Calculated properties

Within DD-PBE0, alpha-quartz silicon(IV) oxide is found to have a computed direct band gap of 10.35 eV. Experiment gives SiO2 (P42/mnm) an optical gap of 8.75 eV (single crystal, 290 K, optical absorption threshold).